Within MACE-MPA-0 (machine-learned potential), Ag2GePbSe4 (#40) (remark: without LO-TO splitting) is found to have a highest optical phonon frequency at Γ of 237 cm^-1.
VSi2 (Cmcm) was studied in DFT-PBE, where its density of states within about 0.2 eV of the Fermi energy equals 0.556 states/eV per atom.
Within rev-vdW-DF2, AsB3Ga3N5 (#156) is found to have a density of states within about 0.4 eV of the Fermi energy of 0.128 states/eV per atom.
Within WC, NaNbO3 (Amm2) (-3% uniaxial strain along [010]) is found to have an electron effective mass of 0.48 m_e.
Br3Cs2I3Sn (#160) (+2% equibiaxial strain in (11-20)) was studied in PET-MAD-S 1.6 (machine-learned potential), where its mean atomic volume equals 42 A^3/atom.
Within GLLB-SC, erniggliite (As2S6SnTl2) (-2.4% equibiaxial strain in (0001)) is found to have a direction-averaged hole mass mh (harmonic mean) of 0.783 m_e.
Within DFT-r2SCAN, ZnTe (F-43m) (+3.6% biaxial strain in the (001) plane) is found to have an electron effective mass of 0.11 m_e. Experiment gives unstrained ZnTe (F-43m) an electron mass of 0.13 m_e.
Within DFT-r2SCAN, CuMgO2 (#166) is found to have a net magnetic moment μ of 0.2 μB/atom.
Within DFT-PBEsol, In4Ga2As3Sb3 (Amm2) (at 1.5 GPa) is found to have a mean atomic volume of 23 A^3/atom.
CsCl-type RhZr was studied in DFT (LDA), where its density of states within about 0.2 eV of the Fermi energy equals 0.927 states/eV per atom and its avg. Fermi velocity vF equals 5.619 10⁵ m/s.
O9Pb3TiZr2 (#38) (-3% equibiaxial strain in (100)) was studied in r2SCAN+rVV10 (remark: doubtful), where its electron effective mass equals 1.45 m_e.
AuScSeTe (#156) (P = 2 GPa) was studied in DFT-PBE, where its mean atomic volume equals 28 A^3/atom.
Within PET-OMat-S (machine-learned potential), Hg2BeTe3 (Imm2) is found to have an E_f of -0.2 eV atom⁻¹.
Ga2N3Y (#11) was studied in DFT-r2SCAN, where its electron effective mass equals 0.26 m_e.
ordered In0.8Ga0.2P (#44) (ε_[001] = -1.2%, uniaxial) was studied in HSE06@PBE, where its calculated smallest direct gap equals 1.416 eV. In the lab, unstrained In0.8Ga0.2P (alloy, F-43m) shows a band gap of 1.54 eV (single crystal, 300 K, direct, absorption).
Within DFT-PBE, AsLi3 (#191) (remark: without LO-TO splitting) is found to have a highest optical phonon frequency at Γ of 497 cm^-1.
Within DFT-PBEsol, cubic H2Lu (+0.5% equibiaxial strain in (111)) is found to have a mean atomic volume of 10 A^3/atom. Experimentally, unstrained H2Lu (Fm-3m) has a volume of 10.62 Å³/atom (diffraction).
AlAs4GaIn2 (#82) was studied in DFT-PBEsol, where its a-axis lattice constant equals 5.884 Å, its lattice parameter c equals 11.71 Å, its density equals 5.126 g/cm3 and its average distance from each atom to its closest neighbor equals 2.505 Å.
BaO6PbTi2 (#25) (constrained to the BaPbZr2O6 lattice) was studied in DFT-HSE06, where its calculated band gap equals 3.1 eV.
Al2GaN3 (#8) (Cm ordering, 44% unlike pairs) was studied in PET-MAD-S 1.6 (machine-learned potential), where its mean atomic volume equals 11 A^3/atom.
BaLa3SSb3 (#187) (P = 1.5 GPa) was studied in DFT-PBE, where its relative volume change equals -3.520 %.
Within DFT-PBEsol, CdHgS2 (P-4m2) (-1% uniaxial strain along [110]) is found to have a lowest zone-center optical phonon frequency (negative if imaginary) of 33.42 cm^-1.
B1 CSi (ε_[111] = +3.6%, uniaxial) was studied in PET-OMat-S (machine-learned potential), where its mean atomic volume equals 9 A^3/atom. In the lab, unstrained CSi (R3m) shows a volume of 10.35 Å³/atom (diffraction).
Within DFT-PBE, fcc Ag is found to have a bulk elastic modulus of 91 GPa. Measurements on it find a bulk modulus of 101 GPa (fcc, 298 K).
Within DFT-PBE, HfO6Pb2Ti (#25) (ε_[010] = -1%, uniaxial) is found to have a calculated smallest direct gap of 2.279 eV.
Within MACE-MPA-0 (machine-learned potential), C3GeW4 (#215) is found to have a lowest zone-center optical phonon frequency (negative if imaginary) of 44.69 cm^-1.
Within DFT-PBEsol, ZrV2 (I4/mmm) (on the lattice of ZrTa2) is found to have an average distance from each atom to its closest neighbor of 2.781 Å and a mean bond length between the V site and its 13 nearest neighbours of 3.031 Å.
Within DFT (LDA), CoCu2Ni2 (#160) is found to have a density of states within about 0.2 eV of the Fermi energy of 0.974 states/eV per atom, a spin polarization near EF of -51.42 % and a largest on-site spin moment of 1.482 μ_B.
ordered WS1.25Se0.75 (#8) (Cm ordering, 40% unlike pairs) was studied in DFT-r2SCAN, where its calculated band gap equals 0.9 eV.
A nanosheet of S6Sn2Ti was studied in PW91, where its E_vac − E_VBM equals 6.3 eV.
Within TPSS, cubic CrN (remark: not the ground state) is found to have a net magnetic moment μ of 1.3 μB/atom.
ordered Si0.5Ge0.125Sn0.375 (#160) (-0.8% equibiaxial strain in (0001)) was studied in GFN1-xTB (tight binding), where its strain energy equals 1.001 meV/atom and its average in-plane stress (tensile positive) equals -0.746 GPa.